Crystal; Space group; System; observed; Functional; Remark; Result
tetragonal AlHf4Si; I422; (332) face; -; r2SCAN+rVV10; -; work function 4.2 eV
monoclinic Ba3Ca2N6Si2; C2/c; -; -; HSE06; -; "theoretical smallest direct band-gap energy E_g,dir 2.81 eV; D_calc 4.72 g/cm³; formation energy with respect to competing phases -30 meV per atom"
orthorhombic CdLaRbTe3; Cmcm; -; -; r2SCAN+rVV10; -; "modulus of rigidity (G) 10 GPa; Young's modulus E 25 GPa"
Nb2Ru3Zn; Cmmm; -; -; r2SCAN; -; "D_calc 10.25 g/cm³; formation energy with respect to competing phases 3 meV per atom; cohesion energy 5.89 eV/atom; density of states at the Fermi level 0.23 per eV per atom"
trigonal Co3Ga2Ti; P-3m1; (10-14) face; -; r2SCAN; -; work function 4.6 eV
monoclinic AlCdLiTe3; Cm; -; -; HSE06; -; total magnetic moment per atom 0.0 Bohr magnetons per atom
tetragonal BaCu2O4Sr; P4/mmm; start: r²SCAN+U; -; G0W0 from r2SCAN+U; -; "G0W0 band gap starting from r2SCAN+U 1.73 eV; smallest same-spin direct gap from G0W0 on top of r²SCAN+U 2.23 eV; splitting between majority- and minority-spin CBMs (r²SCAN+U+G0W0) 0.00 eV; quasiparticle spin splitting of the VB edge in r²SCAN+U-based G_0W_0 0.00 eV"
Sb8S3; R-3m; -; -; r2SCAN+D4; -; atomic volume 28 A^3/atom
orthorhombic LiNb2O5; Cmcm; -; -; r2SCANh; -; theoretical electronic band gap 0.7 eV
hexagonal La10O3Si8; P6/mmm; -; volume 23.25 Å³/atom (298 K, diffraction); r2SCAN+rVV10; -; atomic volume 23 A^3/atom
rutile GeO2; P42/mnm; -; GeO2 (P42/mnm): thermal conductivity 52.9 W/(m K) (film, 1100 nm, along c, 300 K, time-domain thermoreflectance); r2SCAN+rVV10; -; "κ_ph,a (300 K, r2SCAN BTE) 41.86 W m⁻¹ K⁻¹; BTE-calculated b-direction phonon thermal conductivity κ_ph at 300 K in r2SCAN 41.86 W m⁻¹ K⁻¹; r2SCAN BTE lattice thermal conductivity along c at 300 K 65.06 W m⁻¹ K⁻¹; r2SCAN BTE mean free path Λ_50 at 50% thermal conductivity accumulation at 300 K 64.6 nm; average LTC at 300 K excluding isotope scattering, from r2SCAN Boltzmann transport calculations 52.49 W m⁻¹ K⁻¹; Γ_4ph/Γ_total of heat-carrying phonons at 300 K (r2SCAN, BTE) 2.0 %"
tetragonal F6Mg2Mn; P42/mnm; temperature: 300; -; Boltzmann equation in r2SCAN; -; "mean relative phonon linewidth at 300 K (r2SCAN) 1.8 %; proportion of κ_L due to wave-like phonon tunnelling at 300 K (Boltzmann equation, r2SCAN) 7.74 %"
trigonal InO3Si; P-31m; (10-11) face; -; r2SCAN; -; surface energy σ 1.1 J/m^2
ilmenite-type GeO3Zn; -; -; -; PBEsol; -; "D_calc 6.24 g/cm³; formation energy with respect to competing phases 15 meV per atom"
tetragonal Nb8V; I4/mmm; (107) face; -; r2SCAN; -; work function 4.3 eV
triclinic O24Sb14W; P1; (100) face; -; r2SCAN; -; surface energy σ 0.1 J/m^2
orthorhombic MoO3Y; Pnma; -; -; Boltzmann equation in r2SCAN; -; "proportion of κ_L due to wave-like phonon tunnelling at 300 K (Boltzmann equation, r2SCAN) 18.05 %; average phonon broadening relative to mode frequency at 300 K from the BTE with the r2SCAN functional 3.51 %"
MgAu2Ga2; P-3m1; -; -; r2SCAN+rVV10; -; atomic volume 18 A^3/atom
tetragonal CuN2Sr2; I4/mmm; -; -; r2SCAN; -; formation energy per atom -0.6 eV/atom
orthorhombic Al2GaN3; Cmc21; -; -; r2SCAN; -; "modulus of rigidity (G) 126 GPa; Young's modulus E 314 GPa"
tetragonal AgGaMg2Se4; I-42m; (110) face; -; r2SCAN; -; surface energy σ 0.5 J/m^2
K4LiNb5O15; Pm; (10-3) surface; -; r2SCAN; may be polar; surface energy σ 0.9 J/m^2
monoclinic Ca2N3V; C2/c; (010) face; -; r2SCAN+rVV10; -; VBM depth below vacuum 2.8 eV
GaAl3Sb4; P-43m; -; -; r2SCAN+rVV10 with the gap of HSE06, with independent particles; -; "extinction coefficient k of the film at 193 nm 2.58; index of refraction of the film at 193 nm 0.96"